Task: estimate the r2SCAN meta-GGA result for cesium selenide (Cs2Se) [Fdd2, #43].
Answer: static dielectric constant ε0 8

Task: estimate the DFT (PBEsol) result for YSc2Ga2N5 [R-3m].
Answer: static dielectric constant ε0 49

Task: estimate the DFT (PBEsol) result for Ga2AlPAs2 [I-4m2, #119] (remark: doubtful).
Answer: static dielectric constant ε0 13

Task: estimate the r2SCAN meta-GGA result for TlHBr [Immm, #71].
Answer: static dielectric constant ε0 12

Q: What does DFT (PBEsol) give for Ti3Si5C8 [P3m1, #156] (remark: doubtful)?
A: The static dielectric constant ε0 is 19.

Task: estimate the DFT (PBEsol) result for Sr2BaLi3P3 [R32, #155] (remark: doubtful).
Answer: static dielectric constant ε0 23

Q: What does r2SCAN meta-GGA give for ordered ZnS0.2Se0.8 [R3m, #160]?
A: The static dielectric constant ε0 is 9.

Task: estimate the DFT (PBEsol) result for HfK2H6 [P-62m, #189] (under biaxial strain of +1% in the (0001) plane).
Answer: static dielectric constant ε0 7

Q: What does DFT (PBEsol) give for Ba3BrCl5 [Amm2, #38]?
A: The static dielectric constant ε0 is 12.

Q: What does DFT (PBEsol) give for Mg2PdO4 [Cmmm]?
A: The static dielectric constant ε0 is 9.

Task: estimate the DFT (PBEsol) result for Sr2Zn2Sb2O [P63/mmc] (remark: doubtful).
Answer: static dielectric constant ε0 20

Task: estimate the DFT (PBEsol) result for BiLiOSe [P4/nmm, #129].
Answer: static dielectric constant ε0 62

Task: estimate the DFT (PBEsol) result for 4H-zinc sulfide [P63mc, #186] (+1% axial strain in the [11-20] direction).
Answer: static dielectric constant ε0 9
When unstrained ZnS (phase not stated) is measured, the static permittivity is 8.7 (polycrystal, 298 K, DC).

Task: estimate the r2SCAN meta-GGA result for GaPbIO6 [P312] (+1% biaxial strain in the (0001) plane, other dimensions held).
Answer: static dielectric constant ε0 19

Task: estimate the r2SCAN meta-GGA result for TaAg3SSe3 [R3m, #160].
Answer: static dielectric constant ε0 5

Q: What does DFT (PBEsol) give for InIrZrMg [F-43m, #216] (remark: doubtful)?
A: The static dielectric constant ε0 is 37.

Q: What does r2SCAN meta-GGA give for CsGeF3 [R3c, #161]?
A: The static dielectric constant ε0 is 6.

Q: What does DFT (PBEsol) give for Zn4SeTe3 [P3m1] (remark: doubtful)?
A: The static dielectric constant ε0 is 11.

Q: What does DFT (PBEsol) give for calcium oxide (CaO) [P63/mmc, #194]?
A: The static dielectric constant ε0 is 14.
In the lab, CaO (Fm-3m) shows a static permittivity of 11.1 (infrared dielectric response).

Q: What does DFT (PBEsol) give for RuZrLiSb [F-43m, #216]?
A: The static dielectric constant ε0 is 34.

Q: What does r2SCAN meta-GGA give for In2YCsI4Br2 [P1, #1] (-1% axial strain in the [001] direction) (remark: doubtful: this method may have relaxed the cell to another structure than the given one)?
A: The static dielectric constant ε0 is 12.

Q: What does DFT (PBEsol) give for CaFI [P4/nmm, #129]?
A: The static dielectric constant ε0 is 9.

Q: What does DFT (PBEsol) give for Zn3MgSe2STe [Pm, #6] (remark: doubtful)?
A: The static dielectric constant ε0 is 10.

Task: estimate the DFT (PBEsol) result for shcherbinaite (vanadium pentoxide) (under biaxial strain of -3% in the (100) plane).
Answer: static dielectric constant ε0 21
Measurements on unstrained V2O5 (Pmmn) find a static permittivity of 13.8.